First-principles data

1. TiTaSi2 in P4/mmm: DFT-r2SCAN formation enthalpy -0.28 eV per atom
2. KRuO4 in I41/a, +4.5% biaxial strain in the (110) plane, other dimensions held: DFT-PBEsol net magnetic moment μ 0.17 μB per atom
3. zinc-blende GaSb in F-43m: PBE+D3(BJ) empirical Vickers hardness estimate 4.616 GPa, speed of sound (longitudinal, polycrystalline) 4.083 km/s, polycrystalline transverse sound velocity 2.351 km/s, ΘD (elastic) 253.7 K; vs experiment: Vickers hardness 3.9 GPa, longitudinal speed of sound 4.3 km/s, transverse speed of sound 2.52 km/s, Debye temperature 266 K
4. half-Heusler HfNiSn, -3% uniaxial deformation along [111]: DFT-PBE unit-cell parameter a 6.088 Å, density 10.49 g/cm3, mean NN distance 2.581 Å, smallest first-neighbour distance of nickel 2.577 Å, longest Ni–neighbour distance in the first coordination sphere 2.656 Å, mean transverse strain ε_trans 0.813 %; vs experiment: unstrained HfNiSn (AgAsMg type, F-43m): density 10.5 g/cm³ (powder, X-ray density); unstrained HfNiSn (half-Heusler, F-43m): a = 6.08 Å (synchrotron powder XRD)
5. BaHF in F-43m: DFT-PBEsol (remark: without LO-TO splitting) highest phonon wavenumber at q = 0 (without LO–TO splitting) 740 cm⁻¹
6. CsICl2 in R-3m, +4.5% shear strain between [0001] and [1-100]: MACE-MPA-0 (machine-learned potential) (remark: without LO-TO splitting) highest phonon wavenumber at q = 0 (without LO–TO splitting) 258 cm⁻¹
7. Ta2Nb2MoC5 in Imm2: PET-OMat-S (machine-learned potential) wavenumber of the lowest-lying optical phonon at the Brillouin zone centre (negative if imaginary) 63.92 cm⁻¹
8. HfZrO4 in P-4m2: HSE06@PBE computed band gap Eg 6.26 eV
9. AlN in Fm-3m: PBE+D3 (remark: without LO-TO splitting) highest phonon wavenumber at q = 0 (without LO–TO splitting) 474 cm⁻¹; vs experiment: AlN (F-43m): highest zone-centre phonon 646 cm⁻¹ (film, infrared spectroscopic ellipsometry)
10. IrCuAl in F-43m: DFT-PBE density of states N(E) averaged over approximately EF ± 0.2 eV 0.472 states/eV per atom, average electron speed at the Fermi level 4.781 10⁵ m/s
11. Mg2CdZnO4 in P3m1, (11-20) biaxial strain, ε = +2%: SCAN computed band gap Eg 1.28 eV
12. Hf2Ti3Mo3N8 in Pm, at 10 GPa: DFT-PBE density of states N(E) averaged over approximately EF ± 0.4 eV 0.373 states/eV per atom
13. FeTe in P6_3/mmc, at the lattice parameters of MnTe: DFT-PBEsol density of states N(E) averaged over approximately EF ± 0.2 eV 1.829 states/eV per atom, maximum atom-resolved spin moment 3.062 Bohr magnetons; vs experiment: unstrained FeTe (P4/nmm): ordered moment 2 μB (for Fe, approximate, slightly off-stoichiometric)
14. cubic perovskite BaTiO3, (001) biaxial strain, ε = -4.5%: rigid-ion Morse (force field) wavenumber of the lowest-lying optical phonon at the Brillouin zone centre (negative if imaginary) 75.95 cm⁻¹
15. TiMn2 in P6_3/mmc: LDA (VWN) net magnetic moment μ 0.00 μB per atom
16. TiNiGe2 in Pmn2_1, -2.25% uniaxial deformation along [100]: SevenNet-0 (machine-learned potential) (remark: doubtful: it relaxed to a cell whose proportions differ from the given one's by over 8%) average volume per atom 14.8 Å³/atom
17. Cs2SnGeI6 in P4/m, -2% uniaxial deformation along [100]: HSE06@PBE computed band gap Eg 0.63 eV; vs experiment: Cs2SnGeI6 (alloy, R3m): band gap 1.5 eV (film, optical absorption)
18. CaF2 in Fm-3m, under biaxial strain of +1% in the (111) plane, other dimensions fixed: DFT-PBE computed smallest direct gap 7.889 eV; vs experiment: unstrained CaF2 (Fm-3m): smallest direct gap 12.1 eV (far-UV reflectance)
19. ordered WSe1.5S0.5, two-dimensional structure: HSE06@PBE computed band gap Eg 2.21 eV
20. Ta2NbP3 in P-62m: PET-OMat-S (machine-learned potential) (remark: without LO-TO splitting) highest phonon wavenumber at q = 0 (without LO–TO splitting) 415 cm⁻¹
21. CdHgZn3S5 in R3m: DFT-PBEsol average volume per atom 21.5 Å³/atom
22. Ga2AlAs3 in P3m1: PBE+D4 computed band gap Eg 0.79 eV
23. MnS in P63/mmc, at 2 GPa: DFT-PBEsol unit-cell parameter a 3.163 Å, c-axis lattice parameter 5.690 Å, density 5.860 g/cm3, mean NN distance 2.315 Å, shortest Mn nearest-neighbor distance 2.315 Å; vs experiment: MnS (alabandite, Fm-3m) at ambient pressure: density 4.05 g/cm³ (given as specific gravity, natural mineral)
24. In3GaSe3S in P3m1: r2SCAN+rVV10 computed band gap Eg 0.90 eV